{"formula": "Cd3STe2", "sg": "P63mc", "xc": "PBE0-1/3", "calculated band gap Eg [eV]": 2.2}
{"formula": "PtPdCuSn", "sg": "I-4m2", "xc": "MACE-MPA-0 (machine-learned potential)", "E_f [eV atom⁻¹]": -0.4}
{"formula": "GaAl3As3Sb", "sg": "P3m1", "case": "biaxially strained by -2.4% in the (0001) plane", "xc": "r2SCAN meta-GGA", "strain energy per atom [meV atom⁻¹]": 14.47, "⟨σ∥⟩ (tension positive) [GPa]": -4.105}
{"formula": "Sn2PtS4Se2", "sg": "C2/m", "case": "biaxially strained by -1% in the (100) plane", "xc": "PET-OMat-S+D3(BJ) (machine-learned potential)", "lowest zone-center optical phonon frequency (negative if imaginary) [cm⁻¹]": 55.23}
{"formula": "PtCu2Al", "sg": "F-43m", "xc": "vdW-DF3-opt1", "N(E) within ~0.2 eV of EF [states/eV per atom]": 0.315, "avg. Fermi velocity vF [10⁵ m/s]": 10.24, "second-order elastic constant C11 [GPa]": 172.6, "second-order elastic constant C12 [GPa]": 185.3, "second-order elastic constant C44 [GPa]": 90.34}
{"formula": "delafossite CuAlO2", "sg": "R-3m", "case": "-0.8% uniaxial strain along [11-20]", "measured": "unstrained CuAlO2 (delafossite, R-3m): highest zone-centre phonon 767 cm⁻¹ (powder, Raman spectroscopy)", "xc": "r2SCAN meta-GGA", "remark": "without LO-TO splitting", "highest optical phonon frequency at Γ [cm⁻¹]": 775}
{"formula": "BiSb3Ge2O10", "sg": "P1", "xc": "DFT (PBEsol)", "hole effective mass mh* harmonically averaged over directions [mₑ]": 2.288, "G_Hill [GPa]": 32.83, "E_Hill [GPa]": 83.75, "highest Gamma-point phonon wavenumber of the calculated cell [cm⁻¹]": 842.6, "Poisson's ratio νH in the Hill approximation": 0.276, "longitudinal sound velocity vl (polycrystalline) [km/s]": 4.092}
{"formula": "NbMo2Pt", "sg": "Ama2", "xc": "OFR2", "remark": "doubtful: it includes the strain energy of another functional's geometry", "E_f [eV atom⁻¹]": -0.2}
{"formula": "rhombohedral LaCuO3", "case": "biaxially strained by -1% in the (10-10) plane", "measured": "unstrained LaCuO3 (R-3c): volume 11.54 Å³/atom (diffraction)", "xc": "DFT-LDA", "volume per atom [Å³/atom]": 11}
{"formula": "Cr2Ga", "sg": "I4/mmm", "xc": "DFT (PBEsol)", "N(E) within ~0.2 eV of EF [states/eV per atom]": 0.874, "avg. Fermi velocity vF [10⁵ m/s]": 2.679, "G_Hill [GPa]": 105.8, "E_Hill [GPa]": 272.0, "second-order elastic constant C11 [GPa]": 355.9, "second-order elastic constant C12 [GPa]": 149.4}
{"formula": "TaRu3Ga2", "sg": "P4/mmm", "xc": "HSE06 hybrid DFT", "second-order elastic constant C44 [GPa]": 106.7, "Poisson's ratio νH in the Hill approximation": 0.282, "longitudinal sound velocity vl (polycrystalline) [km/s]": 5.808, "transverse sound velocity vt of the polycrystalline aggregate [km/s]": 3.197, "ΘD (elastic) [K]": 438.1}
{"formula": "Mg4SeTe3", "sg": "R3m", "case": "(0001) in-plane biaxial strain of -2.4%, no out-of-plane cell relaxation", "xc": "HSE06 hybrid DFT", "calculated Eg (direct) [eV]": 2.875}
{"formula": "Ta2Pd5RuSi4", "sg": "I4/mmm", "xc": "DFT (PBEsol)", "transverse sound velocity vt of the polycrystalline aggregate [km/s]": 2.108, "ΘD (elastic) [K]": 293.6}
{"formula": "Cs3VO2S2", "sg": "Imm2", "xc": "EV93", "average high-frequency dielectric constant": 3.114, "n∞ (orientational average)": 1.765}
{"formula": "γ-indium monoselenide", "case": "+1.5% uniaxial deformation along [1-100]", "measured": "unstrained InSe (rhombohedral, R3m): a = 4 Å (X-ray diffraction), density 5.59 g/cm³", "xc": "r²SCAN+D3(BJ)", "lattice parameter along the a axis [Å]": 4.064, "cell parameter along the c axis [Å]": 25.20, "theoretical density [g/cc]": 5.407, "mean nearest-neighbour (NN) spacing [Å]": 2.647, "shortest bond length from In to its first coordination sphere [Å]": 2.647, "distance from In to its farthest first-shell neighbor [Å]": 2.788}
{"formula": "Ru3As2", "sg": "P-3m1", "xc": "DFT-LDA", "remark": "doubtful: it includes the strain energy of another functional's geometry", "E_f [eV atom⁻¹]": 0.1}
{"formula": "In4P2AsSb", "sg": "P3m1", "case": "external pressure of 2 GPa", "xc": "DFT-LDA", "calculated band gap Eg [eV]": 0.0}
{"formula": "Sr2PdPtGe6", "sg": "Amm2", "xc": "SevenNet-l3i5 (machine-learned potential)", "volume per atom [Å³/atom]": 21}
{"formula": "hafnium diselenide", "sg": "Pca21", "xc": "SCAN+rVV10", "E_f [eV atom⁻¹]": -1.3}
{"formula": "MgZr2Al", "sg": "P4/mmm", "xc": "r2SCAN meta-GGA", "ab-plane ρ × λ [10⁻¹⁶ Ω m²]": 10.20, "ρ0 × λ (∥ c) [10⁻¹⁶ Ω m²]": 18.64}
{"formula": "Ti3Rh3Ni2B", "sg": "P-62m", "xc": "DFT (PBEsol)", "bulk modulus K [GPa]": 230}
{"formula": "CaCuP", "sg": "P63/mmc", "xc": "mTASK", "calculated Eg (direct) [eV]": 1.720}
{"formula": "Be2Cd2HgS5", "sg": "R3m", "xc": "DFT (PBEsol)", "theoretical density [g/cc]": 4.933, "mean nearest-neighbour (NN) spacing [Å]": 2.281, "lattice parameter along the a axis [Å]": 3.806, "cell parameter along the c axis [Å]": 48.59, "avg. 1NN shell distance (S site) [Å]": 2.361}
{"formula": "Zr4Rh4BiSb3", "sg": "P-43m", "xc": "DFT-LDA", "E_f [eV atom⁻¹]": -0.9}
{"formula": "K2MgGeSe4", "sg": "I-42m", "case": "(110) in-plane biaxial strain of +3.6%, no out-of-plane cell relaxation", "xc": "HSE06 hybrid DFT", "calculated band gap Eg [eV]": 2.9}
{"formula": "BaCd2AgSi", "sg": "I4mm", "xc": "DFT (PBEsol)", "ab-plane ρ × λ [10⁻¹⁶ Ω m²]": 18.51, "ρ0 × λ (∥ c) [10⁻¹⁶ Ω m²]": 15.54, "Poisson's ratio νH in the Hill approximation": 0.287, "longitudinal sound velocity vl (polycrystalline) [km/s]": 3.770, "transverse sound velocity vt of the polycrystalline aggregate [km/s]": 2.062, "ΘD (elastic) [K]": 237.9}
{"formula": "GaPSSe3", "sg": "P1", "case": "biaxially strained by +1% in the (001) plane", "xc": "HISS", "calculated Eg (direct) [eV]": 3.374}
{"formula": "Ni3PdSi8", "sg": "Pm-3m", "xc": "GFN1-xTB (tight binding)", "highest Gamma-point phonon wavenumber of the calculated cell [cm⁻¹]": 251.8}
{"formula": "Fr2MoOI5", "sg": "I4mm", "case": "-4.5% uniaxial deformation along [110]", "xc": "r2SCAN meta-GGA", "remark": "not the ground state", "volume per atom [Å³/atom]": 44}
{"formula": "LuSnSbTe4", "sg": "R3m", "xc": "optPBE-vdW", "CBM effective mass [mₑ]": 0.21}
{"formula": "TiReSn2S8", "sg": "C2/m", "case": "on the lattice of ZrReSn2S8", "xc": "r2SCAN meta-GGA", "mean nearest-neighbour (NN) spacing [Å]": 2.432, "Ti-site bond length averaged over the 6 nearest neighbours [Å]": 2.475}
{"formula": "NbRu2Zn", "sg": "Fm-3m", "case": "external pressure of 10 GPa", "xc": "DFT (PBEsol)", "remark": "without LO-TO splitting", "highest optical phonon frequency at Γ [cm⁻¹]": 226}